zinc-blende GaAs, uniaxial strain ε = +1.5% along [110] by bond-order (force field) → volume 22.9 A^3/atom [lab value: unstrained GaAs (F-43m): volume = 22.59 Å³/atom (diffraction)]
tetragonal InLiO (P4/mmm), under biaxial strain of +0.5% in the (001) plane by DFT (r2SCAN) → volume 13.4 A^3/atom
monoclinic Hf$_3$ZrSe$_5$Te$_3$ (Pm), under biaxial strain of -3% in the (001) plane by r²SCAN+rVV10 → volume 26.3 A^3/atom
orthorhombic Ga$_6$AlSb$_7$ (Imm2) by DFT-LDA → volume 27.9 A^3/atom
orthorhombic Hf$_2$GeSiO$_8$ (Imm2) by SevenNet-l3i5 (machine-learned potential) → volume 10.8 A^3/atom
rock-salt KCl by DFT (PBE) → volume 32.5 A^3/atom [lab value: volume = 30.94 Å³/atom (diffraction)]
rhombohedral GeSn$_2$C$_2$ (R3m) by PET-OMAD-S (machine-learned potential) → volume 17.0 A^3/atom
orthorhombic Mg$_2$RuO$_4$ (Cmce) by DFT (PBEsol) → volume 10.9 A^3/atom
CdSiN2 (R3m) by DFT (PBE) → volume 12.5 A^3/atom
monoclinic TaSbSe$_5$ (Pm), P = 2 GPa by PBE+D3(BJ) → volume 26.7 A^3/atom
Zn2SSe (P3m1) by PET-OMat-S (machine-learned potential) → volume 21.9 A^3/atom
Hf2TiCN2 (P3m1) by PET-OMAD-S (machine-learned potential) → volume 11.0 A^3/atom
orthorhombic SnSiO$_4$ (Cmmm) by PET-OMat-S (machine-learned potential) → volume 10.2 A^3/atom
rhombohedral CuBiBr$_4$ (R-3m) by PET-MAD-S 1.6 (machine-learned potential) → volume 28.6 A^3/atom
Si2CGe (Pmn21), -0.75% biaxial strain in the (001) plane by DFT (PBE) → volume 15.0 A^3/atom
monoclinic Sb$_6$S$_2$Se$_3$Te$_4$ (Cm) by PBE+D3(BJ) → volume 27.9 A^3/atom